Calculated properties

Ba<sub>2</sub>K<sub>2</sub>AsP [No. 115]; r2SCAN+D3(BJ); ΔH<sub>f</sub>: -0.93 eV atom⁻¹
ordered Sn<sub>0.6</sub>Ge<sub>0.4</sub>Se<sub>2</sub> [No. 164]; DFT-LDA; density of states N(E) averaged over approximately E<sub>F</sub> ± 0.4 eV: 0.364 states/eV per atom
GaNaGeO<sub>4</sub> [No. 82]; DFT (PBEsol); birefringence Δn (n<sub>e</sub> − n<sub>o</sub>): 0.019
Zr2MoRh [Fm-3m, #225]; mBEEF; volume per atom: 17.6 Å³/atom
α-nitrogen (N), at 2 GPa; DD-RSH-CAM; computed minimum direct energy gap: 14.40 eV [lab value: N2 (Pa-3): optical gap = 8.5 eV (film, 6 K, VUV absorption)]
Tl<sub>2</sub>YLaTe<sub>2</sub>S<sub>2</sub> [No. 10]; r2SCAN+SOC (remark: doubtful: the cell and its end members may not have kept one structure); LaYTl<sub>2</sub>S<sub>4</sub>–LaYTl<sub>2</sub>Te<sub>4</sub> mixing energy (P2/m endmembers as reference): 76.91 meV/atom
ordered Cd<sub>0.2</sub>Zn<sub>0.8</sub>Se [No. 160]; DFT-LDA; volume per atom: 22.9 Å³/atom
K3RbMg4Bi4 [I4mm]; PBEsol+D3(BJ) (remark: doubtful: it includes the strain energy of another functional's geometry); ΔH<sub>f</sub>: -0.50 eV atom⁻¹
B3N2P [Imm2], +3.6% biaxial strain in the (100) plane; r2SCAN meta-GGA; volume per atom: 8.2 Å³/atom
Al<sub>2</sub>Ni [No. 71]; DFT (PBEsol); volume per atom: 14.1 Å³/atom
ZrHf<sub>3</sub>CN<sub>3</sub> [No. 221], +1.6% biaxial strain in the (110) plane, other dimensions held; DFT-LDA; density of states N(E) averaged over approximately E<sub>F</sub> ± 0.2 eV: 0.286 states/eV per atom
Sn<sub>2</sub>ZnCdO<sub>6</sub> [No. 146]; r2SCAN meta-GGA; hole effective mass (harmonic mean over directions): 2.646 m0
KRb3Br2Cl2F4 [Amm2]; DD-r2SCANH; computed E<sub>g</sub>: 6.13 eV
Cd3ZnS3Te [Pm], +0.5% biaxial strain in the (010) plane; DD-r2SCANH; computed minimum direct energy gap: 2.120 eV
GaLa<sub>2</sub>Si<sub>3</sub> [No. 25], on the lattice of Sr2GaSi3; HSE06 hybrid DFT; density of states N(E) averaged over approximately E<sub>F</sub> ± 0.2 eV: 0.541 states/eV per atom
Al<sub>2</sub>BP<sub>2</sub>As [No. 119]; DFT-LDA; ΔH<sub>f</sub>: -0.25 eV atom⁻¹
ZnLiCsSe<sub>2</sub> [No. 119]; ωB97X; computed minimum direct energy gap: 7.322 eV
B<sub>3</sub>P<sub>2</sub>Bi [No. 156]; r2SCAN+SOC; volume per atom: 14.4 Å³/atom
YLiS<sub>2</sub> [No. 141]; HSEsol+SOC; volume per atom: 19.9 Å³/atom
NaLi2AcP2 [P-3m1], -1.5% biaxial strain in the (0001) plane; DFT-LDA; volume per atom: 18.8 Å³/atom
HgCu<sub>2</sub>GeS<sub>2</sub>Te<sub>2</sub> [No. 5], +2% biaxial strain in the (010) plane, other dimensions held; PET-OMat-S (machine-learned potential) (remark: without LO-TO splitting); highest phonon wavenumber at q = 0 (without LO–TO splitting): 287 cm⁻¹
Sn<sub>2</sub>HfC<sub>3</sub> [No. 156]; GLLB-SC; computed minimum direct energy gap: 2.326 eV
rock-salt lanthanum monoxide [No. 225], +1.5% biaxial strain in the (001) plane; LAK; volume per atom: 18.1 Å³/atom
Y<sub>4</sub>LaSi<sub>2</sub>O<sub>12</sub> [No. 12]; HSE06 hybrid DFT; ΔH<sub>f</sub>: -3.27 eV atom⁻¹